DFT results

When ordered Cd$_{0.75}$Mg$_{0.25}$Se$_{0.75}$Te$_{0.25}$ (P3m1, trigonal) is calculated with PET-MAD-S 1.6 (machine-learned potential), the atomic volume is 29.9 Å³ per atom.

We ran DFT (PBE) on AlZnCuMn (P4mm, tetragonal) (at 8 GPa) and found that its atomic volume is 12.5 Å³ per atom.

When BiCuF$_4$ (Cmmm, orthorhombic) is calculated with DFT (PBE), the atomic volume is 16.2 Å³ per atom.

We ran PBE+D3(BJ) on barium aluminum niobate (Fm$\bar{3}$m, cubic) and found that its atomic volume is 12.7 Å³ per atom.

We ran CHGNet 0.3.0 (machine-learned potential) on FeSrCO$_2$ (P4/mmm, tetragonal) and found that its atomic volume is 12.1 Å³ per atom.

When Si5C3 (P-43m) is calculated with PBE+D3, the atomic volume is 12.6 Å³ per atom.

We ran DFT (PBEsol) on In$_4$CuAg (I422, tetragonal) (+1% uniaxial strain along [001]) and found that its atomic volume is 20.5 Å³ per atom.

When GeSi$_3$C$_3$Sn (C2, monoclinic) (+3% biaxial strain in the (001) plane) is calculated with DFT (PBEsol), the atomic volume is 14.4 Å³ per atom.

We ran MEAM (force field) on PdNi (R-3m) (-0.75% biaxial strain in the (0001) plane) and found that its atomic volume is 13.1 Å³ per atom.

We ran EAM (force field) on PtPd (R-3m) and found that its atomic volume is 14.8 Å³ per atom.

When SnAuLi$_2$ (F$\bar{4}$3m, cubic) (at 4.5 GPa) is calculated with PET-OMat-S (machine-learned potential), the atomic volume is 16.3 Å³ per atom. In the lab, SnAuLi2 (F-43m) at ambient pressure shows a volume of 16.68 Å³/atom (diffraction).

When GaIn$_5$PAs$_5$ (P3m1, trigonal) (-0.75% biaxial strain in the (0001) plane) is calculated with PET-OMat-S+D3(BJ) (machine-learned potential), the atomic volume is 26.9 Å³ per atom.

We ran DFT-LDA on ordered W$_{0.25}$Mo$_{0.75}$N (Imm2, orthorhombic) (-1.2% uniaxial strain along [001]) and found that its atomic volume is 9.8 Å³ per atom.

We ran DFT (PBEsol) on NbCuCoAg (Pmmm) and found that its atomic volume is 13.9 Å³ per atom.

When SnTiTe$_4$ (P3m1, trigonal) (at 1.5 GPa) is calculated with DFT-LDA, the atomic volume is 26.9 Å³ per atom.

When NbSb2 (C2/m) (-3.6% biaxial strain in the (010) plane) is calculated with r2SCAN meta-GGA, the atomic volume is 21.9 Å³ per atom. In experiments on unstrained NbSb2 (C2/m), the volume is 22.25 Å³/atom (130 K, diffraction).